Computed values

* GeS in P21/m: r²SCAN+rVV10 B/G 1.19, speed of longitudinal sound waves 3.82 km s⁻¹, shear-wave speed cs 2.41 km s⁻¹, vm 2.65 km s⁻¹, θD 283 K, minimum lattice thermal conductivity 0.62 W/(m K)
* YNiAl11 in C2/m: r²SCAN (remark: metallic, and in good metals electrons carry most of the heat) B/G 2.58, speed of longitudinal sound waves 6.43 km s⁻¹, shear-wave speed cs 3.25 km s⁻¹, vm 3.64 km s⁻¹, θD 426 K, minimum lattice thermal conductivity 1.1 W/(m K)
* TiV2O6 in C2/m: r²SCAN+U B/G 4.13, speed of longitudinal sound waves 6.90 km s⁻¹, shear-wave speed cs 2.95 km s⁻¹, vm 3.34 km s⁻¹, θD 428 K, minimum lattice thermal conductivity 1.3 W/(m K)
* RbLi6BiO6 in R-3m: r²SCAN B/G 1.65, speed of longitudinal sound waves 5.82 km s⁻¹, shear-wave speed cs 3.37 km s⁻¹, vm 3.74 km s⁻¹, θD 504 K, minimum lattice thermal conductivity 1.4 W/(m K)
* Tl10Hg3Cl16 in I4/m: r²SCAN+rVV10 B/G 2.93, speed of longitudinal sound waves 2.25 km s⁻¹, shear-wave speed cs 1.09 km s⁻¹, vm 1.22 km s⁻¹, θD 120 K, minimum lattice thermal conductivity 0.27 W/(m K)
* Ge2TeSe in Pm: r²SCAN+rVV10 B/G 1.52, speed of longitudinal sound waves 3.52 km s⁻¹, shear-wave speed cs 2.08 km s⁻¹, vm 2.31 km s⁻¹, θD 234 K, minimum lattice thermal conductivity 0.49 W/(m K)
* half-Heusler ZrCoSb in F-43m: r²SCAN B/G 1.70, speed of longitudinal sound waves 5.68 km s⁻¹, shear-wave speed cs 3.26 km s⁻¹, vm 3.62 km s⁻¹, θD 407 K, minimum lattice thermal conductivity 0.97 W/(m K) [observed: longitudinal speed of sound = 5.54 km/s (give or take 0.39, at room temperature, by ultrasonic pulse-echo, on a polycrystal), transverse speed of sound = 3.134 km/s (quoted via Li et al. 2015), mean speed of sound = 3.474 km/s (polycrystal, 96% dense, ultrasonic pulse-echo), Debye temperature = 392 K (polycrystal, from elastic constants, from speeds of sound)]
* Mg4Pd2In5 in P2/m: r²SCAN (remark: metallic, and in good metals electrons carry most of the heat) B/G 2.37, speed of longitudinal sound waves 3.77 km s⁻¹, shear-wave speed cs 1.96 km s⁻¹, vm 2.19 km s⁻¹, θD 237 K, minimum lattice thermal conductivity 0.56 W/(m K)
* As2Te2S in P-1: r²SCAN+rVV10 B/G 2.00, speed of longitudinal sound waves 2.51 km s⁻¹, shear-wave speed cs 1.37 km s⁻¹, vm 1.53 km s⁻¹, θD 147 K, minimum lattice thermal conductivity 0.31 W/(m K)
* NbSbF10 in P-1: r²SCAN+rVV10 B/G 1.65, speed of longitudinal sound waves 2.64 km s⁻¹, shear-wave speed cs 1.53 km s⁻¹, vm 1.69 km s⁻¹, θD 208 K, minimum lattice thermal conductivity 0.54 W/(m K)
* La4AsSe3 in I4/mmm: r²SCAN+rVV10 (remark: metallic, and in good metals electrons carry most of the heat) B/G 1.88, speed of longitudinal sound waves 4.50 km s⁻¹, shear-wave speed cs 2.51 km s⁻¹, vm 2.80 km s⁻¹, θD 273 K, minimum lattice thermal conductivity 0.57 W/(m K)
* Ni4CuSn in C2/m: r²SCAN (remark: metallic, and in good metals electrons carry most of the heat) B/G 2.95, speed of longitudinal sound waves 5.32 km s⁻¹, shear-wave speed cs 2.57 km s⁻¹, vm 2.89 km s⁻¹, θD 375 K, minimum lattice thermal conductivity 1.1 W/(m K)